Formula & Symmetry & System & experimental value & Theory & Remark & Result \\
\hline
hexagonal La2O2S & P-3m1 & - & thermal conductivity = 0.05 W/(cm K) (hexagonal, single crystal) & PET-OMat-S+D3(BJ) (machine-learned potential) & - & κl,avg (300 K) 10.90 W/(m K); 300 K lattice thermal conductivity (LTC) transverse to the c axis 12.05 W/(m K); κL along the c axis at 300 K 8.610 W/(m K); Tr(κL)/3 at 300 K with zero isotopic mass variance 10.92 W/(m K) \\
AlCoRhTi & P4mm & - & - & PBE & - & computed bandgap 0.00 eV \\
SrSi & Cmcm & - & density = 3.47 g/cm³ (CrB type (CaSi isotype), single crystal, X-ray density), a = 4.826, b = 11.337, c = 4.052 Å (on the paper's own axes) & PBEsol & - & ρ_calc 3.585 g/cm3; mean distance to the closest neighbouring atom 2.844 angstrom; a 4.746 angstrom; lattice constant b 11.28 angstrom; c lattice constant 4.005 angstrom; average nearest-neighbor distance at the 15-coordinate Sr site 3.615 angstrom \\
rock-salt SrTe & - & -1% uniaxial deformation along [001] & - & PBEsol & without LO-TO splitting & maximum zone-center phonon frequency (no LO-TO splitting) 129 cm^-1 \\
rutile SnO2 & P42/mnm & -1% biaxial strain in the (001) plane & unstrained SnO2 (P42/mnm): bulk modulus = 212.3 GPa (single crystal, 298 K, ultrasonic pulse superposition) & PBEsol & - & bulk elastic modulus 206 GPa \\
ScS & P6_3/mmc & - & ScS (Fm-3m): volume = 17.23 Å³/atom (diffraction) & r2SCAN & - & V/N 18.0 Å3/atom \\
rock-salt ZrC & - & - & - & MS2 & - & D(E) averaged from about 0.2 eV below to about 0.2 eV above EF 0.141 states/eV per atom \\
Ti2NbCN2 & I4mm & on the lattice of Zr2NbCN2 & - & PBEsol & - & bulk resistivity × MFP, c direction 27.57 10⁻¹⁶ Ω m² \\